{"formula": "GeC", "sg": "#160", "case": "neutral vacancy on the Ge sublattice (site 4 of 5), 30-atom cell", "xc": "DFT (PBEsol)", "average outward displacement of the defect's nearest neighbors [Å]": 0.173, "displacement d_max of the most displaced host atom [Å]": 0.182}
{"formula": "Hf2Ta2NbC5", "sg": "C2/m", "case": "B substituting for C (next to 1 Hf, 2 Nb and 3 Ta), 1 in 15", "xc": "r2SCAN meta-GGA", "energy of substitution [eV]": 0.23}
{"formula": "WSeTe", "case": "neutral vacancy on the W sublattice in a sheet, 36-atom cell, from the pure elements", "xc": "DFT (PBEsol)", "remark": "doubtful", "E_f [eV]": 4.43}
{"formula": "HgZn4S5 (mercury zinc sulfide)", "sg": "#160", "xc": "PBEsol+D3(BJ)", "hole effective mass m_h* harmonically averaged over directions [m_e]": 0.468}
{"formula": "AlNbN2Br2", "sg": "#6", "xc": "PET-OMAD-S+D3(BJ) (machine-learned potential)", "cell volume per atom [Å³/atom]": 16.2}
{"formula": "rhombohedral GeSe", "case": "sheet, 2 layers", "xc": "rSCAN", "calculated band-gap energy [eV]": 1.26, "lab value": "GeSe (Pnma): band gap = 1.26 eV (nanostructure, 4 layers, diffuse reflectance)"}
{"formula": "Fe2PtPd", "sg": "Pmmm", "case": "(110) surface, 8.7 Å film", "xc": "DFT (PBEsol)", "surface formation energy [J/m^2]": 2.06}
{"formula": "GaAl5As2P4", "sg": "Pm", "xc": "DFT (PBEsol)", "remark": "doubtful: it includes the strain energy of another functional's geometry", "heat of formation [eV atom⁻¹]": -0.50}
{"formula": "hcp Mn(0001) slab", "case": "16.1 Å film", "xc": "r2SCAN meta-GGA", "remark": "doubtful", "density of states within about 0.2 eV of the Fermi energy [states/eV per atom]": 1.065}
{"formula": "SiGe(11-20) slab", "sg": "#156", "case": "3.9 Å film, hydrogen-capped", "xc": "DFT (PBEsol)", "slab thickness between the outermost non-H nuclei [Å]": 1.991, "shortest distance between non-H atoms [Å]": 2.343}
{"formula": "Ta2TiC3 (tantalum titanium carbide)", "sg": "#71", "case": "(001) surface plane, 9.4 Å film", "xc": "PET-OMAD-S (machine-learned potential)", "surface formation energy [J/m^2]": 3.99}
{"formula": "intermetallic WNi(110) slab", "sg": "#123", "case": "3.7 Å film", "xc": "r2SCAN meta-GGA", "vacuum work function [eV]": 4.39}
{"formula": "4H-SiC(10-10) slab", "case": "5.3 Å film, hydrogen-capped", "xc": "PBE+D3(BJ)", "electron affinity χ [eV]": 1.69}
{"formula": "In2AlGaP3As", "sg": "#38", "xc": "DFT-LDA", "cell volume per atom [Å³/atom]": 22.8}
{"formula": "CaAg2P2 (calcium silver phosphide)", "sg": "#139", "xc": "DFT (PBE)", "lattice parameter a [Å]": 4.193, "lattice parameter c [Å]": 11.03}
{"formula": "LaYO3 (lanthanum yttrium oxide)", "sg": "#156", "case": "(11-20) surface plane, 7.6 Å film", "xc": "HSE06@PBE", "valence band maximum below the vacuum level [eV]": 5.35}
{"formula": "HfTaNbC3", "sg": "Imm2", "case": "neutral Ta vacancy, 30-atom cell, from the pure elements", "xc": "SevenNet-0 (machine-learned potential)", "E_f [eV]": 4.37}
{"formula": "intermetallic ZrPt", "case": "(001) film, about 8 Å thick, with Al for the outermost Pt", "xc": "DFT-LDA", "calculated band-gap energy [eV]": 0.00}
{"formula": "Zr4Al2CO", "sg": "#164", "case": "neutral vacancy on the Al sublattice, 32-atom cell, from the pure elements", "xc": "DFT (PBEsol)", "E_f [eV]": 2.84}
{"formula": "Ge7Si3", "sg": "#8", "case": "neutral vacancy on the Si sublattice (site 3 of 3), 30-atom cell, Ge-rich", "xc": "r2SCAN meta-GGA", "remark": "doubtful: it includes the strain energy of another functional's geometry", "E_f [eV]": 3.18}
{"formula": "Al6SbP2As3", "sg": "P31m", "xc": "DFT (PBE)", "longitudinal sound velocity v_l (polycrystalline) [km s⁻¹]": 6.016, "transverse wave speed c_T in a polycrystalline solid [km s⁻¹]": 3.447, "Debye temperature (elastic) [K]": 397.2}
{"formula": "Pt2S2SeTe", "sg": "#6", "case": "Bi substitutional on Te, 1 in 8", "xc": "r2SCAN+D3(BJ)-ATM", "remark": "doubtful: it includes the strain energy of another functional's geometry", "energy of substitution [eV]": -0.08}
{"formula": "CuGaO2", "sg": "Pna21", "xc": "HSE06 hybrid DFT", "calculated direct band gap [eV]": 1.306, "lab value": "optical gap = 1.47 eV (at an unstated temperature, by diffuse reflectance, on a powder)"}
{"formula": "Ir2PdNiGe4 (iridium palladium nickel germanide)", "sg": "#6", "xc": "DFT-LDA", "heat of formation [eV atom⁻¹]": -0.35}